Simulation summary

Formula  Space group  System  lab value  Theory  Result
Pb2NiN2  I4/mmm  at 12 GPa  -  rev-vdW-DF2  lattice constant a 3.541 Å; lattice constant c 11.69 Å; density 11.35 g/cm³; mean distance to the nearest neighbour 2.043 Å; shortest distance from Ni to its first shell of neighbours 1.807 Å; longest distance from Ni to its first shell of neighbours 1.807 Å
LuYSc₂O₆  #123  -  -  MACE-MPA-0 (machine-learned potential)  energy of formation -3.1 eV per atom
FePtCoNi  #47  -  Fe0.25Co0.25Ni0.25Pt0.25 (alloy, Fm-3m): saturation moment per atom 1.456 μB (50 K, isothermal magnetization curve)  PBE  net moment 1.4 μB per atom
germanium(II) sulfide  #160  -3% biaxial strain in the (0001) plane  unstrained GeS (Pnma): volume 20.48 Å³/atom (diffraction)  rev-vdW-DF2  volume 20 Å³ per atom